r2SCAN, for the best-conducting or the mean polarisation run on SrTl3 (P63/mmc) finished: lowest plasmon energy for the electric field along the most conductive direction or averaged over directions = 9.55 eV
GGA-PBEsol run on tetragonal LuRuH (P4/mmm) finished: ω_log = 20.3 meV, electron–phonon coupling constant times mean square phonon energy = 586 meV²
HSE run on elpasolite Cs2LiLuCl6 finished: calculated bandgap energy = 6.77 eV
r2SCAN+rVV10 run on TlTe2 (P4/mmm) finished: cell volume per atom = 36.5 Å^3/atom
r²SCAN run on cubic Cs2SiF6 (Fm-3m) finished: static dielectric constant κ = 4.9
r2SCAN+rVV10, from the optical spectrum run on CaPt6B4 (P-3m1) finished: free-carrier plasma energy = 4.27 eV
HSE run on tetragonal RbAuS2 (P4/mbm) finished: calculated bandgap energy = 2.14 eV
r2SCAN+D4 run on triclinic NbTe4I (P-1) finished: minimum energy spacing between the highest and second-highest valence bands near the band edge = 0.10 eV, effective hole mass m_h* along the direction of smallest mass = 0.63 mₑ, hole effective mass in the heaviest direction = 1.84 mₑ, separation ΔE between the top valence band and the next lower band at the hole band edge = 0.39 eV, in-plane electron mass anisotropy m*_max/m*_min = 7.7, smallest principal electron effective mass in the layer plane = 0.39 mₑ
r²SCAN run on monoclinic BeCN2 (Pc) finished: static dielectric constant κ = 6.3
LDA run on monoclinic CuTh2Te6 (Pm) finished: density ρ = 8.08 g cm⁻³, total density of states (TDOS) at E_F = 0.12 per eV per atom
strained cells' stresses (r2SCAN+rVV10) run on tetragonal Sr2BeN2 (I4/mmm), temperature: 300, bands: hse06, carriers: holes, doping: 19 finished: P-wave modulus (AMSET input) = 120 GPa
r²SCAN run on NaLi2H3 (Immm) finished: formation energy per atom = -0.37 eV per atom
r2SCAN+rVV10 run on Sc2SnI2 (R-3m) finished: magnetization M = 0.00 μB per atom
a fit to the RPA's screening (on r2SCAN's bands) run on tetragonal Sr2AtIF2 (P4mm) finished: range-separation parameter μ = 1.24 Å⁻¹
r²SCAN run on orthorhombic W2NiB2 (Immm) finished: magnetization M = 0.00 μB per atom
r2SCAN with independent particles and HSE06's gap run on orthorhombic BeInGaF4 (Pnma) finished: electronic contribution to the relative permittivity at the independent-particle level = 3.69, Abbe number V_d = 9.5, polarization-dependent absorption edge shift = 0.12 eV, photovoltaic efficiency limit for an absorber thickness of 500 nm = 3.4 %, absorption coefficient at 589 nm = 0.00 per μm
HSE06 with spin-orbit coupling run on orthorhombic Ca2Si (Pnma) finished: calculated bandgap energy = 0.71 eV [lab value: band gap = 0.9 eV (298 K, from conductivity slope or optical absorption edge, not stated which)]
r²SCAN run on tetragonal SrRh2P2 (I4/mmm) finished: resistivity ρ at 300 K = 38.0 micro-ohm cm
r²SCAN run on monoclinic CaO2 (C2/c) finished: cell volume per atom = 12.7 Å^3/atom
r²SCAN run on CaIrSb (Pnma) finished: hyperbolic bandwidth = 0.00 eV, chroma in the L*a*b* color space = 10, lightness in CIE L*a*b* colour space = 70, colour coordinate a* = 9, CIE b* = 5, minimum plasma energy over polarizations = 3.04 eV
r²SCAN run on tetragonal SrCu2As2 (I4/mmm) finished: density ρ = 6.39 g cm⁻³, decomposition energy (negative if stable) = 11 meV/atom, cohesive energy E_c = 3.66 eV per atom, total density of states (TDOS) at E_F = 0.33 per eV per atom
the Wannier-Mott model (on r2SCAN's masses and permittivity) run on hexagonal Na2LiP (P63/mmc) finished: Wannier exciton Bohr radius a_X = 21.1 Å, exciton binding energy E_b (Wannier–Mott model) = 0.058 eV
r2SCAN+rVV10 run on hexagonal Ti2InB2 (P-6m2) finished: hyperbolic bandwidth = 0.00 eV, chroma in the L*a*b* color space = 5, lightness in CIE L*a*b* colour space = 73, colour coordinate a* = 5, CIE b* = -2, minimum plasma energy over polarizations = 2.20 eV
a calculation of effective masses (r2SCAN on HSE06's structure, without spin-orbit coupling) run on InSeBr (R3m) (remark: or more) finished: hole effective mass in the heaviest direction = 50 mₑ
r²SCAN run on trigonal Pd2GeTe6 (P-3m1) finished: solar absorptance α_s (flat surface) = 24 %, plasmonic quality factor −ε_1/ε_2 at 532 nm = 1.54, R at 532 nm = 79 %, T_vis (daylight, 10 nm thick film) = 22 %
r2SCAN+rVV10 run on hexagonal ordered LiSrSb0.5P0.5 (P-6m2) finished: formation energy per atom = -1.11 eV per atom
r2SCAN+rVV10 run on orthorhombic BaCu2S2 finished: cell volume per atom = 18.9 Å^3/atom [lab value: volume = 19.67 Å³/atom (diffraction)]
r²SCAN run on NaZn13-type BaCu13 finished: density ρ = 8.19 g cm⁻³, decomposition energy (negative if stable) = -3 meV/atom, cohesive energy E_c = 3.77 eV per atom, total density of states (TDOS) at E_F = 0.33 per eV per atom
HSE run on monoclinic WO3 (P21/c) finished: calculated minimum direct band gap = 3.11 eV [lab value: WO3 (monoclinic, P21/c): band gap = 2.8 eV]
r2SCAN+rVV10 run on hexagonal RaInSn4 (P6/mmm) finished: hyperbolic bandwidth = 0.15 eV, chroma in the L*a*b* color space = 1, lightness in CIE L*a*b* colour space = 86, colour coordinate a* = 0.00, CIE b* = -1, minimum plasma energy over polarizations = 3.67 eV
LDA run on tetragonal BaCu2GeAs (I4mm) finished: formation energy per atom = -0.47 eV per atom
r²SCAN run on tetragonal LaNiSi3 (I4mm) finished: magnetization M = 0.00 μB per atom